DFT results

GW (G0W0@HSE06) predicts that Ba2GeSe2S2 (space group P21/m) (using the Ba2SiSe2S2 cell parameters) has a theoretical band gap of 3.4 eV. As measured, TaSe2 (R3m) at ambient pressure has a band gap of 0 eV (a metal, no gap). LDA (VWN) predicts that tantalum diselenide (TaSe2) (space group R3m) (at 6 GPa) has a theoretical band gap of 0.0 eV. HISS predicts that ordered Cd0.5Zn0.5O (space group Pmmm) (at 8 GPa) has a theoretical band gap of 2.3 eV. HSE12s gives VTaGe (vanadium tantalum germanide) (space group I4/mmm) a theoretical band gap of 0.0 eV. HSE06+D3 predicts that C3H3N7O3 (space group P-1) (-0.8% biaxial strain in the (100) plane) has a theoretical band gap of 4.4 eV. DFT (LDA) gives La3Cu3Sb4 (space group I-43d) (at 4 GPa) a theoretical band gap of 0.2 eV. MN12-SX predicts that LiSeAsS (space group Cm) (under biaxial strain of +1% in the (100) plane) has a theoretical band gap of 1.1 eV. In the lab, Al2Se3 (defect wurtzite, P63mc) shows a band gap of 3.1 eV (300 K). DFT-PBEsol gives aluminum selenide (Al2Se3) (space group Pna21) a theoretical band gap of 1.0 eV. As measured, Zn0.8Mg0.2O (alloy, wurtzite, P63mc) has an optical gap of 3.75 eV (film, 300 K, nominal composition, Mg fraction 0.1725 by EDX, Tauc plot of absorption). DFT (LDA) gives MgZn4O5 (space group Immm) a theoretical band gap of 1.3 eV. ωB97X gives C4H10Cl2N10Zn (space group C2/c) (under biaxial strain of +2.4% in the (001) plane) a theoretical band gap of 10.5 eV. HSE06@PBE predicts that ordered WSe1.25Te0.75 (space group Cm) (+1.2% uniaxial strain parallel to [010]) has a theoretical band gap of 1.3 eV. CAM-B3LYP gives Bi2SSe2 (space group C2/m) a theoretical band gap of 3.2 eV.